Compound	Space group	System	lab value	Functional	Remark	Result
barium titanium oxide Ba3Ti2O7	Fmm2, #42	-	-	AM05	doubtful	directionally averaged hole effective mass (harmonic mean) 1.361 m₀
As2SiO5	Cmc21	-	-	DFT-PBE	-	density ρ 3.808 g/cc; mean NN distance 1.739 angstrom; lattice constant a 14.34 angstrom; cell parameter along the b axis 5.400 angstrom; c 5.813 angstrom; average distance from the As site to its 6 nearest neighbors 2.330 angstrom
cobalt nickel silicide CoNi3Si8	Cmmm, #65	+0.8% axial strain in the [010] direction	-	PET-MAD-S 1.6 (machine-learned potential)	-	energy relative to the unstrained structure 0.461 meV per atom; σ_uniaxial (tensile > 0) 1.438 GPa
ordered Cd0.625Hg0.375Te	Cm, #8	-	-	DFT-PBE	-	V/N 36.5 Å3/atom
intermetallic Mo2Ru3Co	Cm, #8	+2.4% axial strain in the [010] direction	-	DFT-PBE	-	largest Co–ligand distance in the first coordination shell 2.810 angstrom; mean ε_trans -0.714 %
ordered ReS1.5Se0.5	-	2D sheet	-	hybrid DFT (HSE06)	doubtful: this k-mesh is coarse for a metal	E_vac − EF 5.02 eV
molybdenum tin telluride MoSnTe4	P-6m2, #187	-	-	DFT (r2SCAN)	doubtful: it includes the strain energy of another functional's geometry	heat of formation -0.05 eV atom⁻¹
intermetallic LaPt4In	F-43m, #216	(001)-plane biaxial strain: -0.5%	-	DFT-PBEsol	-	calculated E_gap 0.00 eV
V	Im-3m	-	volume 13.82 Å³/atom (diffraction)	MACE-MPA-0 (machine-learned potential)	-	V/N 13.2 Å3/atom
4H-carborundum	P63mc, #186	+1% axial strain in the [11-20] direction	-	Tersoff (force field)	-	energy relative to the unstrained structure 1.446 meV per atom; σ_uniaxial (tensile > 0) 4.472 GPa
lithium manganese iron oxide Li2MnFeO4	P2, #3	+1.5% axial strain in the [010] direction	-	optB88-vdW	-	net magnetization 0.00 Bohr magnetons per atom
SnGeN2	Ima2	+1% biaxial strain in the (001) plane	-	DFT-PBEsol	-	largest Sn–ligand distance in the first coordination shell 2.261 angstrom; (001) out-of-plane strain -0.447 %
ordered Mg0.5Zn0.5O	Pmn21, #31	-	Mg0.5Zn0.5O (alloy, P63mc): band gap 4.5 eV (film)	revPBE+D3(BJ)	-	calculated lowest direct bandgap 1.778 eV
ordered MoS0.75Se1.25	P3m1, #156	P3m1 configuration, 30% heteroatomic pairs	-	GFN1-xTB (tight binding)	doubtful: it relaxed to a cell whose proportions differ from the given one's by over 8%	calculated lowest direct bandgap 0.817 eV
indium gallium aluminum antimonide In2Ga3AlSb6	P3m1, #156	-	-	SevenNet-0+D3(BJ) (machine-learned potential)	without LO-TO splitting	highest optical phonon frequency at Γ 288 cm⁻¹
strontium lead titanium oxide SrPbTi2O6	P4/mmm, #123	(001)-plane biaxial strain: +2.4%	-	DFT (r2SCAN)	doubtful	directionally averaged hole effective mass (harmonic mean) 1.706 m₀
Ni6Si2Ge	P-6, #174	constrained to the Pd6Si2Ge lattice	-	vdW-DF-cx	-	D(E) averaged from about 0.2 eV below to about 0.2 eV above EF 0.380 states/eV per atom
LiInSe2 (lithium selenoindate)	P-4m2, #115	-	-	DFT (r2SCAN)	-	heat of formation -1.05 eV atom⁻¹
titanium molybdenum nitride Ti2MoN3	Immm, #71	under 12 GPa	-	DFT (r2SCAN)	-	V/N 9.4 Å3/atom
B2 CuZr	-	-	-	DFT (r2SCAN)	doubtful	net magnetization 0.40 Bohr magnetons per atom
CsBa2PI2	P-6m2	-	-	DFT (LDA)	doubtful: differences from other cells or methods may come from unequal k-meshes, smearings or other settings	relative permittivity εr (electronic contribution, averaged over directions) 5.507; static refractive index n(0) averaged over directions 2.347
δ-tungsten mononitride	P-6m2, #187	(0001)-plane biaxial strain: +1%	-	DFT (LDA)	-	D(E) averaged from about 0.2 eV below to about 0.2 eV above EF 0.479 states/eV per atom; average Fermi velocity 7.391 10⁵ m/s; energy relative to the unstrained structure 4.486 meV per atom; ⟨σ∥⟩ (tension positive) 6.904 GPa
Tl2Ga2SeTe3	Pmm2, #25	under 4.5 GPa	-	DFT (r2SCAN)	-	D(E) averaged from about 0.2 eV below to about 0.2 eV above EF 0.265 states/eV per atom
Sn4S3Se	Cmmm	+2.25% biaxial strain in the (001) plane	-	MACE-MPA-0 (machine-learned potential)	-	V/N 26.4 Å3/atom
Ga4Al2N5P	P3m1, #156	-	-	LAK	-	D(E) averaged from about 0.4 eV below to about 0.4 eV above EF 0.033 states/eV per atom
ordered Zr0.25Ti0.75N	Pm-3m, #221	-1% axial strain in the [001] direction	-	DFT (r2SCAN)	-	calculated E_gap 0.00 eV
SnBiSbTe4	-	sheet, +1% biaxial strain in its plane	-	DFT-PBEsol	-	E_vac − E_VBM 5.07 eV
B20 cobalt monosilicide	P213, #198	(001)-plane biaxial strain: +0.5%	-	PET-OMAD-S (machine-learned potential)	-	softest optical mode frequency at q = 0 (negative if unstable) 181.3 cm⁻¹
Zr2GeSiO8	I-4, #82	(110)-plane biaxial strain: +1.5%	-	PET-OMat-S (machine-learned potential)	-	energy relative to the unstrained structure 5.025 meV per atom; ⟨σ∥⟩ (tension positive) 5.026 GPa
intermetallic IrAl3	P-6m2, #187	-	-	MACE-MPA-0 (machine-learned potential)	-	V/N 15.0 Å3/atom
Ba2AlTaO6 (barium aluminum tantalate)	P4/mmm, #123	(100)-plane biaxial strain: +1%	-	vdW-DF-C09	doubtful	directionally averaged hole effective mass (harmonic mean) 1.354 m₀
GeZrO3	Pm-3m, #221	-	-	DFT-PBE	-	heat of formation -2.06 eV atom⁻¹